Computed values

Formula	Space group	Case	Theory	Remark	Highest optical phonon frequency at Γ [cm⁻¹]	experimental value
CaAlGe	#187	constrained to the BaAlGe lattice	PBEsol	without LO-TO splitting	335	-
LiPtSn	F-43m	-	MACE-MPA-0 (machine-learned potential)	without LO-TO splitting	288	-
AsGaCl$_6$	#148	-	PBEsol	without LO-TO splitting	307	-
TiNi$_2$Al$_5$	#139	-	EAM (force field)	doubtful: it relaxed to a cell whose proportions differ from the given one's by over 8%; without LO-TO splitting	297	-
InAl4Sb4As	I-4	-	PBEsol	without LO-TO splitting	324	-
CS$_2$	#136	under biaxial strain of +2.25% in the (001) plane, other dimensions fixed	PET-OMAD-S+D3(BJ) (machine-learned potential)	doubtful: it relaxed to a cell whose proportions differ from the given one's by over 8%; without LO-TO splitting	1516	unstrained CS2 (Cmce): highest zone-centre phonon = 1530 cm⁻¹ (ATR infrared)
Cr$_5$Au$_3$	#123	-	MACE-MPA-0 (machine-learned potential)	without LO-TO splitting	178	-
In$_4$Ga$_2$N$_3$As$_3$	#115	-	PBEsol	without LO-TO splitting	462	-
Pb$_2$CdSnS$_4$	#65	-	PBEsol	without LO-TO splitting	260	-
ScMnGa	#129	-	PBEsol	without LO-TO splitting	262	-
LaRu$_2$Ge	#63	-	PET-MAD-S 1.6 (machine-learned potential)	without LO-TO splitting	271	-
KTlHg$_2$Sb$_2$	#164	-	vdW-DF2	without LO-TO splitting	101	-
ScHfNO2	I212121	-	MACE-MPA-0 (machine-learned potential)	without LO-TO splitting	814	-
C$_7$H$_8$Se	#4	-	r²SCAN+D3(BJ)	without LO-TO splitting	3194	-
Rb2SrF2I2	I4/mmm	-	PBEsol	without LO-TO splitting	283	-
Co$_8$Ge	#139	-	PET-OMat-S (machine-learned potential)	without LO-TO splitting	259	-
Au$_7$Al	#2	-	PET-MAD-S 1.6 (machine-learned potential)	doubtful; without LO-TO splitting	267	-
Ta6W5Al	Immm	-	PBEsol	without LO-TO splitting	306	-
CaLiP	P63/mmc	-	PBEsol	without LO-TO splitting	470	-
GdAg$_2$Zn	#15	-	PET-OMat-S (machine-learned potential)	without LO-TO splitting	191	-
dhcp Al	#194	under biaxial strain of +2.25% in the (0001) plane, other dimensions fixed	PBEsol	without LO-TO splitting	308	-
Al3GaS4Te2	Cm	-	PET-OMAD-S (machine-learned potential)	without LO-TO splitting	478	-
TaNi	#62	-	PET-OMat-S (machine-learned potential)	without LO-TO splitting	267	-
CaRuFeP$_2$	#119	-	PBEsol	without LO-TO splitting	427	-